Simulation summary

compound, symmetry, case, functional, remark, result, measured
orthorhombic Ir2Se2IBr, No. 26, -, r2SCAN, -, volume per atom 25.4 Å3/atom, -
cubic AlAuZr, No. 216, -, r2SCAN, -, volume per atom 20.7 Å3/atom, -
AcHg2In, Fm-3m, -, r2SCAN, -, density 11.11 g/cm3; energy above the lowest-energy combination of other phases -14 meV/atom; E_coh 2.24 eV/atom; total density of states (TDOS) at E_F 0.307 per eV per atom, -
cubic AlBe4Co, No. 216, -, HSE06, -, calculated band gap 0.64 eV, -
orthorhombic Ca2Cs2BrCl5, No. 38, -, HSE06, -, calculated band gap 5.90 eV, -
cubic AuFe3N, No. 221, -, PBE, -, highest magnetic moment on any atom 2.27 μ_B; net magnetization 1.48 T; absolute DOS spin polarization at E_F 69 %; ferromagnetic stabilization energy relative to the lowest competing magnetic order 76 meV per magnetic atom, -
Mn4Ir7Ge6, Im-3m, -, r2SCAN, the magnetic order is undecided, highest magnetic moment on any atom 4.19 μ_B; net magnetization 0.83 T; absolute DOS spin polarization at E_F 34 %; ferromagnetic stabilization energy relative to the lowest competing magnetic order 1 meV per magnetic atom, "ordered moment 4.11 μB (for Mn, 10 K, neutron powder diffraction)"
GaTaCl6, R3, (0001) surface, r2SCAN+rVV10, -, surface energy γ 0.10 J m⁻², -
CsAlCl4, P4/n, -, r2SCAN+rVV10, -, magnetic moment 0.00 μB/atom, -
tetragonal Tb2O2ICl, No. 99, -, optB86b-vdW, 4f levels left out, "calculated smallest direct band-gap energy E_g,dir 3.67 eV", -
L21 MnRh2Ge, -, -, r2SCAN, -, average energy of the filled Rh d states -3.31 eV, -
hexagonal Hg3AsSe4Cl, No. 186, -, rev-vdW-DF2, -, magnetic moment 0.00 μB/atom, -
hexagonal DyLiS2, No. 186, -, r2SCAN, -, density 4.71 g/cm3; energy above the lowest-energy combination of other phases 26 meV/atom, -
monoclinic dysprosium(III) oxide, -, -, PBEsol, -, volume per atom 13.5 Å3/atom, Dy2O3 (Ia-3): volume 15.01 Å³/atom (diffraction)
rhombohedral LuScO3 (lutetium scandate), No. 148, -, r2SCAN, -, calculated band gap 4.93 eV, -
orthorhombic AuCuGd, No. 44, -, r2SCAN, -, B_0 89 GPa, -
orthorhombic RhWB, No. 63, without spin polarization, r2SCAN, -, shear elastic modulus 140 GPa; elastic modulus 365 GPa, -
trigonal V4Na5O8, No. 164, -, r2SCAN, -, volume per atom 11.3 Å3/atom, -
witherite (barium carbonate), -, -, PBE, -, density 4.02 g/cm3; energy above the lowest-energy combination of other phases 14 meV/atom; E_coh 6.10 eV/atom, density 4.3 g/cm³ (288 K)
monoclinic ZrHfN3, No. 12, -, PBEsol, -, "αK_T (PBEsol, 300 K) 4.60 MPa/K", -
trigonal RhNaSe2, No. 164, -, PBEsol, -, volume per atom 20.1 Å3/atom, -
rhombohedral AlSc3O6, No. 146, -, PBE, -, volume per atom 11.0 Å3/atom, -
NpAs, Fm-3m, -, PBE, -, volume per atom 24.8 Å3/atom, volume 24.67 Å³/atom (diffraction)
monoclinic AlB2AsO6, No. 5, -, r2SCAN, -, shear elastic modulus 23 GPa; elastic modulus 57 GPa, -